Computed values

MACE-MPA-0 (machine-learned potential) predicts that GaAl$_{3}$AsBi$_{3}$ in P3m1 has a compression modulus of 47 GPa.
r²SCAN gives L21 InPd$_{2}$Zr a c$_{44}$ of 63.87 GPa, a VRH Poisson's ratio of 0.384, a longitudinal acoustic velocity (polycrystalline average) of 4.569 km s⁻¹, a v$_{t}$ (polycrystal) of 1.982 km s⁻¹ and a Debye temperature (elastic) of 255.0 K. In experiments on it, the Debye temperature is 236 K (Heusler, ceramic, calorimetric, specific heat).
optPBE-vdW gives ZrVGe in P4/nmm a volume of 17.1 Å3/atom.
r²SCAN gives Zr$_{2}$HfSiC$_{4}$ in P3m1 a length of lattice vector a of 3.461 Å, a c-axis lattice parameter of 11.44 Å, a volumetric mass density of 6.119 g/cc and an average nearest-neighbor distance ⟨d$_{NN}$⟩ of 2.074 Å.